Within r2SCAN, Ba2YZrO6 (space group C2/m) (at 10 GPa) is found to have a lattice parameter along the a axis of 10.27 Å, a b-axis lattice constant of 5.903 Å, a c lattice constant of 6.005 Å, a volumetric mass density of 6.174 g/cm3, a mean nearest-neighbor separation of 2.187 Å and a shortest Zr nearest-neighbour distance of 2.064 Å.
Within PBEsol, In2AlGaS4 (space group C2) (at 2 GPa) is found to have a lattice parameter along the a axis of 9.666 Å, a b-axis lattice constant of 7.636 Å, a c lattice constant of 5.924 Å, a volumetric mass density of 4.406 g/cm3, a mean nearest-neighbor separation of 2.445 Å and a shortest Al nearest-neighbour distance of 2.261 Å.
RuIrCo6 intermetallic (space group Pmm2) was studied in PBEsol, where its lattice parameter along the a axis equals 2.567 Å, its b-axis lattice constant equals 7.959 Å, its c lattice constant equals 4.445 Å, its volumetric mass density equals 11.83 g/cm3 and its mean nearest-neighbor separation equals 2.450 Å.
Within HSE06, YTiNO2 (space group I212121) is found to have a lattice parameter along the a axis of 5.436 Å, a b-axis lattice constant of 5.473 Å, a c lattice constant of 7.639 Å, a volumetric mass density of 5.342 g/cm3 and a mean nearest-neighbor separation of 2.024 Å.
Within r2SCAN, HgZn3SSe3 (space group Cm) (+1.2% isotropic strain within the (001) plane) is found to have a lattice parameter along the a axis of 13.59 Å, a b-axis lattice constant of 4.073 Å, a c lattice constant of 6.969 Å, a volumetric mass density of 5.836 g/cm3, a mean nearest-neighbor separation of 2.435 Å and a shortest Zn nearest-neighbour distance of 2.348 Å.
SnZr3Se6Te2 (space group P3m1) (at a pressure of 4.5 GPa) was studied in r2SCAN+rVV10, where its lattice parameter along the a axis equals 3.768 Å, its c lattice constant equals 24.02 Å, its volumetric mass density equals 6.305 g/cm3 and its mean nearest-neighbor separation equals 2.706 Å.
Within r2SCAN, Co2V2Se3S3 (space group Pm) is found to have a lattice parameter along the a axis of 6.137 Å, a b-axis lattice constant of 3.360 Å, a c lattice constant of 8.266 Å, a volumetric mass density of 5.621 g/cm3, a mean nearest-neighbor separation of 2.298 Å and a conventional unit-cell parameter β of 106.6 deg.
Within r2SCAN, Ba3In2O6 (barium indium oxide) (space group I4/mmm) is found to have a lattice parameter along the a axis of 4.207 Å, a c lattice constant of 21.66 Å, a volumetric mass density of 6.391 g/cm3, a mean nearest-neighbor separation of 2.255 Å, a shortest O nearest-neighbour distance of 2.085 Å and a largest O–ligand distance in the first coordination shell of 2.141 Å. Experimentally, it has a = 4.187, c = 21.704 Å (diffraction).
Within r2SCAN, BaLuP2O8 (space group P-3m1) (-2% isotropic strain within the (0001) plane) is found to have a lattice parameter along the a axis of 5.249 Å, a c lattice constant of 7.710 Å, a volumetric mass density of 4.533 g/cm3, a mean nearest-neighbor separation of 1.693 Å, a shortest Lu nearest-neighbour distance of 2.163 Å and a largest Lu–ligand distance in the first coordination shell of 2.163 Å.
An ultrathin sheet of tin disulfide was studied in r2SCAN, where its lattice parameter along the a axis equals 3.669 Å, its mean nearest-neighbor separation equals 2.574 Å and its out-of-plane distance between the outermost atoms equals 2.925 Å.
Ca2CuGe2 (space group C2/m) (+0.5% uniaxial strain along [100]) was studied in r2SCAN, where its lattice parameter along the a axis equals 10.62 Å, its b-axis lattice constant equals 4.347 Å, its c lattice constant equals 10.55 Å, its volumetric mass density equals 4.500 g/cm3, its mean nearest-neighbor separation equals 2.732 Å and its shortest Ge nearest-neighbour distance equals 2.503 Å.
In2Ga3AlAs6 (space group C222) (+3% biaxial strain in the (001) plane) was studied in HSE06, where its lattice parameter along the a axis equals 5.982 Å, its b-axis lattice constant equals 17.95 Å, its c lattice constant equals 5.663 Å, its volumetric mass density equals 4.998 g/cm3, its mean nearest-neighbor separation equals 2.519 Å and its shortest Al nearest-neighbour distance equals 2.489 Å.
Within r2SCAN, Co2PtNi8 intermetallic (space group C2/m) is found to have a lattice parameter along the a axis of 12.82 Å, a b-axis lattice constant of 3.510 Å, a c lattice constant of 5.587 Å, a volumetric mass density of 10.69 g/cm3, a mean nearest-neighbor separation of 2.440 Å and a conventional unit-cell parameter β of 104.8 deg.
Rb2NbBr2I4 (space group C2/m) (+1.5% uniaxial deformation along [100]) was studied in r2SCAN, where its lattice parameter along the a axis equals 10.58 Å, its b-axis lattice constant equals 11.74 Å, its c lattice constant equals 7.787 Å, its volumetric mass density equals 4.350 g/cm3, its mean nearest-neighbor separation equals 2.915 Å and its shortest Nb nearest-neighbour distance equals 2.550 Å.
Pd3Te8 (palladium telluride) (space group R-3) (at a pressure of 4 GPa) was studied in r2SCAN, where its lattice parameter along the a axis equals 9.312 Å, its c lattice constant equals 10.66 Å, its volumetric mass density equals 8.337 g/cm3, its mean nearest-neighbor separation equals 2.665 Å, its shortest Te nearest-neighbour distance equals 2.654 Å and its largest Te–ligand distance in the first coordination shell equals 3.126 Å.
YCo2Si2 (yttrium cobalt silicide) (space group I4/mmm) was studied in r2SCAN, where its lattice parameter along the a axis equals 3.853 Å, its c lattice constant equals 9.718 Å, its volumetric mass density equals 6.052 g/cm3, its mean nearest-neighbor separation equals 2.404 Å, its shortest Y nearest-neighbour distance equals 3.001 Å and its largest Y–ligand distance in the first coordination shell equals 3.101 Å. In the lab, it shows a = 3.888, c = 9.734 Å (powder, X-ray diffraction).
Within PBEsol, MnTe5 (manganese telluride) (space group Cmmm) (remark: not the ground state) is found to have a lattice parameter along the a axis of 4.008 Å, a b-axis lattice constant of 14.25 Å, a c lattice constant of 6.074 Å, a volumetric mass density of 6.636 g/cm3 and a mean nearest-neighbor separation of 2.881 Å.
Within r2SCAN, lanthanum gallate (space group Pm-3m) is found to have a lattice parameter along the a axis of 3.883 Å, a volumetric mass density of 7.281 g/cm3 and a mean nearest-neighbor separation of 2.102 Å. When LaGaO3 (perovskite, Pnma) is measured, the density is 7.208 g/cm³ (from unit-cell volume).
Within r2SCAN, CaZnGe (calcium zinc germanide) (space group P63/mmc) is found to have a lattice parameter along the a axis of 4.262 Å, a c lattice constant of 8.275 Å, a volumetric mass density of 4.544 g/cm3 and a mean nearest-neighbor separation of 2.712 Å.
Within HSE06+D3, W2TiS5Te (space group Cm) is found to have a lattice parameter along the a axis of 16.07 Å, a b-axis lattice constant of 3.246 Å, a c lattice constant of 7.471 Å, a volumetric mass density of 6.544 g/cm3, a mean nearest-neighbor separation of 2.415 Å and a conventional unit-cell parameter β of 113.6 deg.
Within HSE06, Cs2LuScTe4 (space group R-3m) is found to have a lattice parameter along the a axis of 4.414 Å, a c lattice constant of 53.01 Å, a volumetric mass density of 5.548 g/cm3 and a mean nearest-neighbor separation of 3.210 Å.
CsMnOsO6 (cesium manganese osmium oxide) (space group P312) was studied in r2SCAN, where its lattice parameter along the a axis equals 5.094 Å, its c lattice constant equals 6.653 Å, its volumetric mass density equals 5.264 g/cm3 and its mean nearest-neighbor separation equals 2.017 Å.
In6AlP5Sb2 (space group R3m) (-1.2% isotropic strain within the (0001) plane) was studied in r2SCAN, where its lattice parameter along the a axis equals 4.203 Å, its c lattice constant equals 74.11 Å, its volumetric mass density equals 4.897 g/cm3, its mean nearest-neighbor separation equals 2.566 Å, its shortest Sb nearest-neighbour distance equals 2.653 Å and its largest Sb–ligand distance in the first coordination shell equals 2.819 Å.
RhNi2Cu2Al5 intermetallic (space group P4mm) (-1% isotropic strain within the (001) plane) was studied in r2SCAN, where its lattice parameter along the a axis equals 2.911 Å, its c lattice constant equals 14.65 Å, its volumetric mass density equals 6.450 g/cm3, its mean nearest-neighbor separation equals 2.508 Å, its shortest Ni nearest-neighbour distance equals 2.461 Å and its largest Ni–ligand distance in the first coordination shell equals 2.936 Å.
CoNi6Sb (cobalt nickel antimonide) (space group P4/mmm) (-0.5% isotropic strain within the (110) plane) was studied in r2SCAN, where its lattice parameter along the a axis equals 3.604 Å, its c lattice constant equals 7.130 Å, its volumetric mass density equals 9.556 g/cm3, its mean nearest-neighbor separation equals 2.478 Å, its shortest Ni nearest-neighbour distance equals 2.458 Å and its largest Ni–ligand distance in the first coordination shell equals 2.613 Å.
Within r2SCAN, Pb7S6Se (space group R-3) is found to have a lattice parameter along the a axis of 11.23 Å, a c lattice constant of 10.40 Å, a volumetric mass density of 7.550 g/cm3 and a mean nearest-neighbor separation of 2.973 Å.
Within r2SCAN, cubic LaCuO3 (at a pressure of 16 GPa) is found to have a lattice parameter along the a axis of 3.751 Å, a volumetric mass density of 7.880 g/cm3, a mean nearest-neighbor separation of 2.031 Å, a shortest Cu nearest-neighbour distance of 1.875 Å, a largest Cu–ligand distance in the first coordination shell of 1.875 Å and a volume change of -6.844 %.
Within r2SCAN, ordered Ti1.5Hf1.5V (space group Immm) (at a pressure of 4 GPa) is found to have a lattice parameter along the a axis of 3.295 Å, a b-axis lattice constant of 4.558 Å, a c lattice constant of 18.54 Å, a volumetric mass density of 9.312 g/cm3, a mean nearest-neighbor separation of 2.682 Å and a shortest Ti nearest-neighbour distance of 2.592 Å.
Ba2PbTe3 (barium lead telluride) (space group P-3m1) (-2% isotropic strain within the (0001) plane) was studied in HSE06, where its lattice parameter along the a axis equals 4.763 Å, its c lattice constant equals 12.13 Å, its volumetric mass density equals 6.025 g/cm3, its mean nearest-neighbor separation equals 3.387 Å, its shortest Te nearest-neighbour distance equals 3.305 Å and its largest Te–ligand distance in the first coordination shell equals 3.470 Å.
bilayer nickelate La326 (+2.4% isotropic strain within the (001) plane) was studied in r2SCAN, where its lattice parameter along the a axis equals 4.026 Å, its c lattice constant equals 19.20 Å, its volumetric mass density equals 6.722 g/cm3, its mean nearest-neighbor separation equals 2.195 Å, its shortest La nearest-neighbour distance equals 2.374 Å and its largest La–ligand distance in the first coordination shell equals 2.571 Å. Experimentally, unstrained La3Ni2O6 (I4/mmm) has a = 3.969, c = 19.315 Å (298 K, diffraction).
Within HSE06, ordered Mg0.5Zn0.5S (space group Pmc21) (-2.4% uniaxial deformation along [010]) is found to have a lattice parameter along the a axis of 3.961 Å, a b-axis lattice constant of 6.645 Å, a c lattice constant of 6.413 Å, a volumetric mass density of 3.026 g/cm3, a mean nearest-neighbor separation of 2.366 Å and a shortest S nearest-neighbour distance of 2.337 Å.
Within HSE06, InGa4P2As3 (space group Imm2) (-3% isotropic strain within the (001) plane) is found to have a lattice parameter along the a axis of 3.883 Å, a b-axis lattice constant of 3.892 Å, a c lattice constant of 29.17 Å, a volumetric mass density of 5.126 g/cm3, a mean nearest-neighbor separation of 2.409 Å and a shortest Ga nearest-neighbour distance of 2.362 Å.